First-principles data

| Compound | Symmetry | Functional | Enthalpy of formation [eV/atom] | measured |
|---|---|---|---|---|
| CdPoO3 | Pna21 | r²SCAN+rVV10 | -1.23 | - |
| PbFe2V2O8F2 | C2/m | r²SCAN+U | -2.15 | - |
| KMnMoF6 | F-43m | r2SCAN | -2.82 | - |
| Co4Be3B | Im-3m | r2SCAN | -0.20 | - |
| LiTaMoO6 | Cm | r2SCAN | -2.48 | - |
| CaBe2AsP | Pnma | r2SCAN | -0.78 | - |
| V2MoTc2Cl15 | C2 | r²SCAN+rVV10 | -1.35 | - |
| FeGa3 | P42/mnm | PBE | -0.23 | formation enthalpy = -99.2 kJ/mol (powder, 298 K, direct synthesis calorimetry) |